When CdZn₂S₂Te (P3m1) (under biaxial strain of -1% in the (112̄0) plane) is calculated with DFT (PBEsol), the lattice constant a is 4.024 angstrom, the unit cell dimension c is 19.94 angstrom, the density is 5.113 g/cm^3, the average nearest-neighbor distance is 2.418 angstrom, the shortest Cd nearest-neighbour distance is 2.497 angstrom and the longest Cd bond length in the first coordination shell is 2.733 angstrom.

In experiments on CoTe2 (Pa-3), a = 6.318 Å (pyrite, synthesized under high pressure). In experiments on CoTe2 (marcasite, Pnnm), the density is 8 g/cm³ (from X-ray cell). We ran DFT (PBEsol) on pyrite-type CoTe₂ and found that its lattice constant a is 6.230 angstrom, its density is 8.631 g/cm^3 and its average nearest-neighbor distance is 2.565 angstrom.

When K₄AlTaCl₁₂ (R3̄m) (under biaxial strain of +1.6% in the (101̄0) plane) is calculated with DFT (PBEsol), the lattice constant a is 6.887 angstrom, the unit cell dimension c is 35.09 angstrom, the density is 2.696 g/cm^3, the average nearest-neighbor distance is 2.510 angstrom, the shortest K nearest-neighbour distance is 3.052 angstrom and the longest K bond length in the first coordination shell is 3.532 angstrom.

We ran DFT (PBE) on ordered Zr₀.₂₅Ti₀.₇₅N (C2/m) (under biaxial strain of +1% in the (010) plane) and found that its lattice constant a is 10.28 angstrom, its lattice parameter b is 3.053 angstrom, its unit cell dimension c is 5.396 angstrom, its density is 5.793 g/cm^3, its average nearest-neighbor distance is 2.126 angstrom and its shortest Ti nearest-neighbour distance is 2.092 angstrom.

We ran PBE+D3(BJ) on TiSn₃S₇Se (P3m1) and found that its lattice constant a is 3.615 angstrom, its unit cell dimension c is 23.35 angstrom, its density is 4.444 g/cm^3 and its average nearest-neighbor distance is 2.549 angstrom.

We ran DFT (PBE) on EuPbTe₂ (R3̄m) ([0001] axis strained uniaxially by +0.8%) and found that its lattice constant a is 4.634 angstrom, its unit cell dimension c is 23.04 angstrom, its density is 7.144 g/cm^3, its average nearest-neighbor distance is 3.288 angstrom, its shortest Pb nearest-neighbour distance is 3.304 angstrom and its longest Pb bond length in the first coordination shell is 3.304 angstrom.

When NiPtF6 (R-3) is measured, a = 5.005 Å (X-ray diffraction) and the density is 6.35 g/cm³ (LiSbF6 type, powder). We ran DFT (PBE) on NiPtF₆ (R3̄) and found that its lattice constant a is 5.073 angstrom, its unit cell dimension c is 13.72 angstrom, its density is 5.992 g/cm^3 and its average nearest-neighbor distance is 1.979 angstrom.

We ran DFT (PBEsol) on InAlO₃ (P6₃/mmc) (under biaxial strain of +2% in the (0001) plane) and found that its lattice constant a is 3.320 angstrom, its unit cell dimension c is 11.69 angstrom, its density is 5.653 g/cm^3, its average nearest-neighbor distance is 1.941 angstrom, its shortest O nearest-neighbour distance is 1.868 angstrom and its longest O bond length in the first coordination shell is 1.917 angstrom.

In experiments on Rb2PdCl4 (P4/mmm), a = 7.228, c = 4.34 Å (quoted from Marchée and van Rosmalen). When Rb2PdCl4 (P4/mmm) is calculated with DFT (PBE), the lattice constant a is 7.337 angstrom, the unit cell dimension c is 4.438 angstrom, the density is 2.913 g/cm^3, the average nearest-neighbor distance is 2.646 angstrom, the shortest Pd nearest-neighbour distance is 2.335 angstrom and the longest Pd bond length in the first coordination shell is 2.335 angstrom.

When Nb₇Co₆ mu phase (under biaxial strain of -1.5% in the (0001) plane) is calculated with DFT (PBE), the lattice constant a is 4.898 angstrom, the unit cell dimension c is 26.41 angstrom, the density is 9.116 g/cm^3, the average nearest-neighbor distance is 2.540 angstrom, the shortest Co nearest-neighbour distance is 2.393 angstrom and the longest Co bond length in the first coordination shell is 2.980 angstrom.

When LaNdB₈C₄ (I4/mmm) is calculated with DFT-LDA (remark: not the ground state), the lattice constant a is 5.844 angstrom, the unit cell dimension c is 7.370 angstrom, the density is 5.511 g/cm^3 and the average nearest-neighbor distance is 1.748 angstrom.

We ran DFT (PBE) on SnGeSi2O8 (Cmm2) (-1% uniaxial strain along [100]) and found that its lattice constant a is 6.143 angstrom, its lattice parameter b is 6.341 angstrom, its unit cell dimension c is 5.829 angstrom, its density is 5.492 g/cm^3, its average nearest-neighbor distance is 1.828 angstrom and its shortest Si nearest-neighbour distance is 1.778 angstrom.

When Mg3ZnO4 (Cmmm) (-1.2% biaxial strain in the (001) plane) is calculated with DFT (PBEsol), the lattice constant a is 5.899 angstrom, the lattice parameter b is 8.349 angstrom, the unit cell dimension c is 3.012 angstrom, the density is 4.528 g/cm^3, the average nearest-neighbor distance is 2.081 angstrom and the shortest Mg nearest-neighbour distance is 2.065 angstrom.

We ran DFT (PBE) on CaSrTi₂O₆ (Pmm2) ([100] axis strained uniaxially by +2.25%) and found that its lattice constant a is 3.969 angstrom, its lattice parameter b is 7.739 angstrom, its unit cell dimension c is 4.010 angstrom, its density is 4.306 g/cm^3, its average nearest-neighbor distance is 2.026 angstrom and its shortest Ca nearest-neighbour distance is 2.443 angstrom.

We ran rev-vdW-DF2 on Ge₂Al₂Te₅ (P3̄m1) and found that its lattice constant a is 4.100 angstrom, its unit cell dimension c is 16.84 angstrom, its density is 5.671 g/cm^3 and its average nearest-neighbor distance is 2.854 angstrom.

We ran r²SCAN+D3(BJ) on ordered Hf₀.₈Zr₀.₂Se₂ (P3̄m1) (under biaxial strain of -0.8% in the (0001) plane) and found that its lattice constant a is 3.722 angstrom, its unit cell dimension c is 31.07 angstrom, its density is 7.104 g/cm^3, its average nearest-neighbor distance is 2.661 angstrom, its shortest Se nearest-neighbour distance is 2.657 angstrom and its longest Se bond length in the first coordination shell is 2.676 angstrom.

When GdN (Fm-3m) at ambient pressure is measured, a = 4.98 Å and the density is 9.103 g/cm³ (X-ray). When GdN (Fm3̄m) (pressure: 4 GPa) is calculated with DFT (PBEsol), the lattice constant a is 4.886 angstrom, the density is 9.755 g/cm^3, the average nearest-neighbor distance is 2.443 angstrom, the shortest Gd nearest-neighbour distance is 2.443 angstrom, the longest Gd bond length in the first coordination shell is 2.443 angstrom and the ΔV/V0 is -2.354 %.

We ran DFT (PBEsol) on ordered Al₀.₅Ga₁.₅O₃ (Cm) (under biaxial strain of +1.5% in the (001) plane) and found that its lattice constant a is 12.33 angstrom, its lattice parameter b is 3.052 angstrom, its unit cell dimension c is 5.729 angstrom, its density is 5.278 g/cm^3, its average nearest-neighbor distance is 1.865 angstrom and its shortest O nearest-neighbour distance is 1.835 angstrom.

In the lab, CoPt (P4/mmm) shows a = 2.691, c = 3.684 Å (diffraction). In the lab, CoPt (phase not stated) shows a density of 15.74 g/cm³ (annealed, partially ordered). We ran DFT (PBE) on L10 CoPt (P4/mmm) and found that its lattice constant a is 2.690 angstrom, its unit cell dimension c is 3.727 angstrom, its density is 15.64 g/cm^3 and its average nearest-neighbor distance is 2.663 angstrom.

Experiment gives TiNiSi (Pnma) a = 6.139 Å (powder, Guinier X-ray diffraction, on the paper's own axes). We ran DFT (PBEsol) on orthorhombic TiNiSi (Pnma) (under biaxial strain of -1.5% in the (001) plane) and found that its lattice constant a is 6.001 angstrom, its lattice parameter b is 3.572 angstrom, its unit cell dimension c is 7.027 angstrom, its density is 5.937 g/cm^3, its average nearest-neighbor distance is 2.360 angstrom and its shortest Si nearest-neighbour distance is 2.274 angstrom.

When MgZn₂S₂Se (P3m1) (under biaxial strain of +1.5% in the (0001) plane) is calculated with DFT (PBE), the lattice constant a is 4.040 angstrom, the unit cell dimension c is 9.646 angstrom, the density is 3.632 g/cm^3, the average nearest-neighbor distance is 2.422 angstrom, the shortest Mg nearest-neighbour distance is 2.461 angstrom and the longest Mg bond length in the first coordination shell is 2.473 angstrom.

We ran DFT (PBE) on K₂NaCl₃ (P3̄m1) (under biaxial strain of -1.2% in the (0001) plane) and found that its lattice constant a is 4.277 angstrom, its unit cell dimension c is 10.82 angstrom, its density is 2.011 g/cm^3, its average nearest-neighbor distance is 3.025 angstrom, its shortest K nearest-neighbour distance is 3.129 angstrom and its longest K bond length in the first coordination shell is 3.132 angstrom.

In the lab, SrO (Fm-3m) at ambient pressure shows a = 5.14 Å. In the lab, SrO (rock salt, Fm-3m) at ambient pressure shows a density of 4.99 g/cm³ (300 K, X-ray density). When rock-salt SrO (Fm3̄m) (pressure: 20 GPa) is calculated with r2SCAN meta-GGA, the lattice constant a is 4.915 angstrom, the density is 5.798 g/cm^3, the average nearest-neighbor distance is 2.457 angstrom, the shortest O nearest-neighbour distance is 2.457 angstrom, the longest O bond length in the first coordination shell is 2.457 angstrom and the ΔV/V0 is -14.07 %.

When LiSbHf₂O₆ (I4̄2m) (pressure: 8 GPa) is calculated with DFT (PBEsol), the lattice constant a is 5.467 angstrom, the unit cell dimension c is 8.066 angstrom, the density is 8.012 g/cm^3, the average nearest-neighbor distance is 2.102 angstrom, the shortest Li nearest-neighbour distance is 2.501 angstrom and the longest Li bond length in the first coordination shell is 2.734 angstrom.